Simulation summary

Cu2HgZrSe2Te2 (Fmm2), biaxially strained by +2% in the (100) plane, cell otherwise fixed
functional: DFT (PBEsol)
lowest optical phonon frequency at Γ (imaginary shown as negative): 28.01 1/cm

Na2GeBr2Cl2 (Cmmm), ε_[010] = +3%, uniaxial
functional: DFT (PBEsol)
lowest optical phonon frequency at Γ (imaginary shown as negative): 40.98 1/cm
mean electronic dielectric constant ε∞: 3.629
orientationally averaged refractive index in the long-wavelength limit: 1.905

open-framework Si (Si24), ε_[010] = +0.8%, uniaxial
functional: DFT (PBEsol)
lowest optical phonon frequency at Γ (imaginary shown as negative): 55.08 1/cm

PtNiCuAl3 (P4mm)
functional: DFT (r2SCAN)
lowest optical phonon frequency at Γ (imaginary shown as negative): 90.30 1/cm

Ba2AuIn3 (Cm)
functional: hybrid DFT (HSE06)
lowest optical phonon frequency at Γ (imaginary shown as negative): 33.71 1/cm

ScRuGa (Imma)
functional: PET-OMat-S (machine-learned potential)
lowest optical phonon frequency at Γ (imaginary shown as negative): 63.23 1/cm

Ta5Mn (P4/mmm)
functional: SevenNet-l3i5 (machine-learned potential)
lowest optical phonon frequency at Γ (imaginary shown as negative): 50.17 1/cm

Pd3CuAg2O6 (P2/m)
functional: HISS
lowest optical phonon frequency at Γ (imaginary shown as negative): -99.20 1/cm

FePd2Cu (P4/mmm), ε_[001] = -0.75%, uniaxial
functional: EAM (force field)
lowest optical phonon frequency at Γ (imaginary shown as negative): 102.7 1/cm

GaAlB2N4 (Cm)
functional: DFT (r2SCAN)
lowest optical phonon frequency at Γ (imaginary shown as negative): 207.0 1/cm

Mg2NiCu (Fm-3m)
functional: optPBE-vdW
lowest optical phonon frequency at Γ (imaginary shown as negative): 109.1 1/cm

PbSnS3 (C2/m)
functional: DFT (r2SCAN)
lowest optical phonon frequency at Γ (imaginary shown as negative): -39.54 1/cm

cubic antiperovskite Ca3AuN
functional: optB88-vdW
lowest optical phonon frequency at Γ (imaginary shown as negative): 69.60 1/cm

AuIn3As2Te2 (P-4m2)
functional: PBEsol+D4
lowest optical phonon frequency at Γ (imaginary shown as negative): 16.43 1/cm

CoNiCuSn2 (P3m1), cell parameters taken from CoNiCuAl2
functional: hybrid DFT (HSE06)
lowest optical phonon frequency at Γ (imaginary shown as negative): 142.4 1/cm

ScAgAlSn (Pmmm)
functional: PET-OMat-S (machine-learned potential)
lowest optical phonon frequency at Γ (imaginary shown as negative): 71.23 1/cm

KNa3S2 (P-4m2)
functional: PET-OMat-S (machine-learned potential)
lowest optical phonon frequency at Γ (imaginary shown as negative): 77.37 1/cm

ordered Ge0.625Si0.375 (Cm), -2% isotropic strain within the (010) plane
functional: hybrid DFT (HSE06)
lowest optical phonon frequency at Γ (imaginary shown as negative): 72.26 1/cm

MgCd5S6 (C222)
functional: DFT (r2SCAN)
lowest optical phonon frequency at Γ (imaginary shown as negative): 51.97 1/cm
mean electronic dielectric constant ε∞: 5.115
orientationally averaged refractive index in the long-wavelength limit: 2.262

CuIn2AsSe2 (I-4m2)
functional: PBEsol+SOC
lowest optical phonon frequency at Γ (imaginary shown as negative): 42.17 1/cm

kotulskite (PdTe), ε_[1-100] = +1.2%, uniaxial
functional: hybrid DFT (HSE06)
lowest optical phonon frequency at Γ (imaginary shown as negative): 72.90 1/cm

CdGaSbTe (R3m), +2.25% isotropic strain within the (0001) plane
functional: DFT (LDA)
lowest optical phonon frequency at Γ (imaginary shown as negative): 34.78 1/cm

Cs2SiCl6 (Fm-3m)
functional: PET-MAD-S 1.6 (machine-learned potential)
lowest optical phonon frequency at Γ (imaginary shown as negative): 67.51 1/cm
Tr(κL)/3 at 300 K: 0.888 W m-1 K-1
average lattice thermal conductivity of the isotopically pure crystal at 300 K: 0.909 W m-1 K-1

Ti3AuN (Pm-3m)
functional: DFT (LDA)
lowest optical phonon frequency at Γ (imaginary shown as negative): 137.4 1/cm

rock-salt MgO, under +3% shear between [001] and [110]
functional: DFT (PBEsol)
lowest optical phonon frequency at Γ (imaginary shown as negative): 385.8 1/cm
mean electronic dielectric constant ε∞: 3.248
orientationally averaged refractive index in the long-wavelength limit: 1.802
expt.: unstrained MgO (periclase, Fm-3m): refractive index 1.737 (single crystal, at 589 nm, synthetic); unstrained MgO (rocksalt, Fm-3m): electronic permittivity 2.95 (single crystal, 295 K, infrared reflectance)

Mg2ScSn (P4/mmm)
functional: WC
lowest optical phonon frequency at Γ (imaginary shown as negative): 144.7 1/cm

1T-HfSe2 (P-3m1), at 1 GPa
functional: rVV10
lowest optical phonon frequency at Γ (imaginary shown as negative): 88.79 1/cm

HfTi2Pt4As4 (I-42m)
functional: DFT (r2SCAN)
lowest optical phonon frequency at Γ (imaginary shown as negative): 86.85 1/cm
Tr(κL)/3 at 300 K: 8.445 W m-1 K-1
phonon thermal conductivity κph in the plane normal to c at 300 K: 8.632 W m-1 K-1
κph ∥ c at 300 K: 8.070 W m-1 K-1
average lattice thermal conductivity of the isotopically pure crystal at 300 K: 8.496 W m-1 K-1

ordered Rb0.8K0.2H (R-3m)
functional: DFT (PBEsol)
lowest optical phonon frequency at Γ (imaginary shown as negative): 33.87 1/cm
mean electronic dielectric constant ε∞: 2.943
orientationally averaged refractive index in the long-wavelength limit: 1.715
birefringence (ne − no): 0.002

BaLaPd2P2 (P-3m1)
functional: hybrid DFT (HSE06)
lowest optical phonon frequency at Γ (imaginary shown as negative): 68.25 1/cm

2H-CuAlO2 (P63/mmc), +1% biaxial strain in the (11-20) plane
functional: DFT (r2SCAN)
lowest optical phonon frequency at Γ (imaginary shown as negative): 81.16 1/cm
Tr(κL)/3 at 300 K: 57.09 W m-1 K-1
phonon thermal conductivity κph in the plane normal to c at 300 K: 49.97 W m-1 K-1
κph ∥ c at 300 K: 71.35 W m-1 K-1
average lattice thermal conductivity of the isotopically pure crystal at 300 K: 57.92 W m-1 K-1
expt.: unstrained CuAlO2 (delafossite, R-3m): thermal conductivity 3.5 W/(m K) (298 K, bulk material), thermal conductivity 3.5 W/(m K) (298 K)

InGa3AlSb5 (R3m), +2% isotropic strain within the (0001) plane
functional: DFT (r2SCAN)
lowest optical phonon frequency at Γ (imaginary shown as negative): 31.47 1/cm